Task: estimate the PBE+D3 result for a (10-10) slab of MgO2Zn (space group R-3m) (5.3 Å film).
Answer: EA 3.99 eV

Q: What does optB88-vdW give for a (100) slab of Hg3MgTe5Zn (space group Imm2) (4.5 Å film)?
A: The EA is 3.54 eV.

Q: What does vdW-DF-C09 give for an ultrathin sheet of As2Cl2LuV (space group Pm) (1 layer) (remark: doubtful)?
A: The EA is 4.97 eV.

Task: estimate the GGA-PBE result for the (110) surface of Cs2ScInF6 (space group Fm-3m) (13.4 Å film).
Answer: EA 1.84 eV

Task: estimate the GGA-PBE result for a (11-20) slab of CuPt-ordered GaInSb2 (6.7 Å film).
Answer: EA 4.39 eV

Experiment gives PbTe (Fm-3m) an electron affinity of 4.6 eV (photoemission).
Q: What does HSE06@PBE give for the (001) surface of rock-salt PbTe (space group Fm-3m) (13.1 Å film)?
A: The EA is 3.36 eV.

Task: estimate the GGA-PBEsol result for a (010) slab of Al2As3GaIn3P3 (space group Cm) (12.3 Å film).
Answer: EA 4.15 eV

Task: estimate the LDA result for a (0001) slab of ilmenite-type cadmium metastannate (9.9 Å film).
Answer: EA 5.00 eV

Task: estimate the HSE06@PBE result for an ultrathin sheet of In2SeTe (remark: doubtful).
Answer: EA 4.13 eV

Task: estimate the r2SCAN+rVV10 result for an ultrathin sheet of paraguanajuatite (dibismuth triselenide) (2 layers).
Answer: EA 5.06 eV

Q: What does LDA give for a (11-20) slab of indium gallium zinc oxide (InGaZnO4) (space group R3m) (6.6 Å film)?
A: The EA is 4.93 eV.

Task: estimate the r2SCAN+rVV10 result for an ultrathin sheet of BiS3Sb (space group R3m) (1 layer) (remark: doubtful).
Answer: EA 5.10 eV